First-principles data

1. Cu<sub>2</sub>YLaSi<sub>2</sub>, film, in (11-20) orientation,, about 8 Å thick (on the ordered crystal's own axes): GGA-PBEsol lattice parameter along the a axis 7.177 Å, b 7.777 Å, average nearest-neighbor distance ⟨d<sub>NN</sub>⟩ 2.538 Å, thickness t measured between outermost atomic centres 6.212 Å
2. Ta<sub>7</sub>Se<sub>12</sub> [C2/m], P on the Se site (site 2 of 4), 1 in 24: r2SCAN+D3(BJ) lattice parameter along the a axis 5.954 Å, b 10.31 Å, cell length c 13.04 Å, mean dopant–neighbour distance over the 4 closest atoms 2.483 Å, relative change in volume per atom -0.342 %
3. wurtzite GaP [P63mc], Ir substituting for Ga, 1 in 18: r²SCAN lattice parameter along the a axis 3.847 Å, cell length c 6.292 Å, mean dopant–neighbour distance over the 4 closest atoms 2.277 Å, relative change in volume per atom -0.447 %
4. Pt<sub>9</sub>ZrMg<sub>2</sub> [P4/mmm], Ni on the Pt site (site 1 of 4), 1 in 18: r²SCAN lattice parameter along the a axis 3.954 Å, cell length c 11.79 Å, mean dopant–neighbour distance over the 12 closest atoms 2.782 Å, relative change in volume per atom -1.040 %
5. Al<sub>3</sub>CuPd<sub>2</sub>La<sub>3</sub> [P31m], Y on the La site, 1 in 9: GGA-PBEsol lattice parameter along the a axis 7.202 Å, cell length c 4.160 Å, mean dopant–neighbour distance over the 11 closest atoms 3.132 Å, relative change in volume per atom -1.110 %
6. Zn<sub>5</sub>Pd<sub>4</sub>Sr<sub>2</sub> [Fmmm]: r²SCAN lattice parameter along the a axis 5.514 Å, b 9.793 Å, cell length c 15.89 Å
7. Sn<sub>5</sub>Ge<sub>2</sub>Si<sub>9</sub> [P1], As on the Ge site (next to 1 Ge, 1 Si and 2 Sn), 1 in 4: GGA-PBEsol lattice parameter along the a axis 4.026 Å, b 7.231 Å, cell length c 13.98 Å, mean dopant–neighbour distance over the 4 closest atoms 2.547 Å, relative change in volume per atom -0.035 %
8. YAuSi [P63mc]: GGA-PBEsol lattice parameter along the a axis 4.249 Å, cell length c 7.669 Å [expt.: a = 4.288 Å (single crystal, single-crystal diffractometry)]
9. AlCo<sub>2</sub>Ge [P4/mmm]: r²SCAN lattice parameter along the a axis 3.818 Å, cell length c 3.135 Å
10. In<sub>5</sub>CoLa [P4/mmm], Sr on the La site, 1 in 4: r²SCAN lattice parameter along the a axis 4.636 Å, cell length c 7.641 Å, mean dopant–neighbour distance over the 12 closest atoms 3.315 Å, relative change in volume per atom 0.117 %
11. Al<sub>3</sub>GaAs<sub>4</sub> [I-42m]: r²SCAN lattice parameter along the a axis 5.675 Å, cell length c 11.35 Å
12. Zn8S4Se3Te [P3m1], Sb substituting for S (site 3 of 4), 1 in 12: r²SCAN lattice parameter along the a axis 3.961 Å, cell length c 26.10 Å, mean dopant–neighbour distance over the 4 closest atoms 2.567 Å, relative change in volume per atom 1.649 %
13. Y<sub>4</sub>SiGeS<sub>2</sub> [I-4m2], As on the Ge site, 1 in 4: r²SCAN lattice parameter along the a axis 5.709 Å, cell length c 11.46 Å, mean dopant–neighbour distance over the 6 closest atoms 2.872 Å, relative change in volume per atom -0.210 %
14. orthorhombic copper germanium selenide, Zn on the Cu site, 10% Zn: r²SCAN lattice parameter along the a axis 4.071 Å, b 11.72 Å, cell length c 5.489 Å, mean dopant–neighbour distance over the 4 closest atoms 2.466 Å, relative change in volume per atom 1.153 %
15. CuRh<sub>2</sub>Sc<sub>3</sub> [P2/m]: r²SCAN lattice parameter along the a axis 4.591 Å, b 3.185 Å, cell length c 7.260 Å, ρ<sub>calc</sub> 6.658 g cm⁻³, average nearest-neighbor distance ⟨d<sub>NN</sub>⟩ 2.786 Å, mean separation ⟨d⟩ between rhodium and its 8 closest neighbors 2.791 Å
16. Mg2Pd4In3 [P-3m1]: r²SCAN lattice parameter along the a axis 4.570 Å, cell length c 8.686 Å
17. vanadyl phosphate, ultrathin sheet: HSE lattice parameter along the a axis 6.150 Å, thickness t measured between outermost atomic centres 2.114 Å
18. NaLaC2O6 [Pmc21], Ge substituting for C (site 1 of 2), 1 in 8: r²SCAN lattice parameter along the a axis 5.308 Å, b 6.495 Å, cell length c 7.153 Å, mean dopant–neighbour distance over the 3 closest atoms 1.719 Å, relative change in volume per atom 3.034 %
19. Zn<sub>2</sub>Be<sub>2</sub>STe<sub>3</sub> [P-4m2], In on the Be site, 1 in 8: r²SCAN lattice parameter along the a axis 4.102 Å, cell length c 11.47 Å, mean dopant–neighbour distance over the 4 closest atoms 2.754 Å, relative change in volume per atom 3.753 %
20. Al<sub>5</sub>RuW<sub>2</sub> [P4/mmm], Pb on the Al site (next to 8 Al and 4 W), 1 in 20: r²SCAN lattice parameter along the a axis 3.827 Å, cell length c 8.258 Å, mean dopant–neighbour distance over the 12 closest atoms 2.892 Å, relative change in volume per atom 2.306 %
21. Ba2WO5 [Pnma], Cu substituting for W, 1 in 4: r²SCAN lattice parameter along the a axis 7.398 Å, b 5.700 Å, cell length c 11.53 Å, mean dopant–neighbour distance over the 6 closest atoms 1.898 Å, relative change in volume per atom -1.003 %
22. Al<sub>5</sub>In<sub>2</sub>P<sub>2</sub>As<sub>5</sub> [R3m], S on the P site (next to 1 Al and 3 In), 25% S: r²SCAN lattice parameter along the a axis 4.054 Å, cell length c 70.60 Å, mean dopant–neighbour distance over the 4 closest atoms 2.596 Å, relative change in volume per atom 1.036 %
23. Al<sub>2</sub>IrCr [Fm-3m]: GGA-PBEsol lattice parameter along the a axis 5.988 Å, ρ<sub>calc</sub> 9.223 g cm⁻³, average nearest-neighbor distance ⟨d<sub>NN</sub>⟩ 2.593 Å, closest atom–atom distance 2.593 Å
24. chalcopyrite CdGeP2 [I-42d], Te substituting for Cd, 1 in 10: HSE lattice parameter along the a axis 5.844 Å, cell length c 10.66 Å, mean dopant–neighbour distance over the 4 closest atoms 2.773 Å, relative change in volume per atom 1.198 %
25. Co<sub>2</sub>ZrBSi [I4mm], Al on the B site, 1 in 5: r²SCAN lattice parameter along the a axis 3.651 Å, cell length c 9.118 Å, mean dopant–neighbour distance over the 5 closest atoms 2.272 Å, relative change in volume per atom 3.916 %
26. ilmenite-type ZnGeO3 [R-3]: HSE lattice parameter along the a axis 4.962 Å, cell length c 13.90 Å [expt.: a = 4.957, c = 13.86 Å (ilmenite type, high-pressure phase)]
27. Ta2CrB6 [P6/mmm], Al substituting for B (site 1 of 2), 1 in 24: r²SCAN lattice parameter along the a axis 3.110 Å, cell length c 9.701 Å, mean dopant–neighbour distance over the 3 closest atoms 1.946 Å, relative change in volume per atom 3.161 %
28. WMnAl<sub>2</sub>O<sub>8</sub> [Cmmm]: r²SCAN lattice parameter along the a axis 6.215 Å, b 6.473 Å, cell length c 5.728 Å
29. CsVSSe2 [P-1]: r²SCAN lattice parameter along the a axis 6.078 Å, b 7.522 Å, cell length c 7.994 Å, ρ<sub>calc</sub> 4.134 g cm⁻³, average nearest-neighbor distance ⟨d<sub>NN</sub>⟩ 2.537 Å, closest atom–atom distance 2.213 Å
30. Nb2Se [P4/nmm]: r2SCAN+D3(BJ) lattice parameter along the a axis 3.383 Å, cell length c 9.816 Å, ρ<sub>calc</sub> 7.827 g cm⁻³, average nearest-neighbor distance ⟨d<sub>NN</sub>⟩ 2.710 Å, mean separation ⟨d⟩ between selenium and its 5 closest neighbors 2.688 Å
31. Ti3AgS6 [P-31c]: r²SCAN lattice parameter along the a axis 5.951 Å, cell length c 12.78 Å
32. Pb<sub>2</sub>AlNaO<sub>6</sub> [R3]: r²SCAN lattice parameter along the a axis 5.405 Å, cell length c 14.47 Å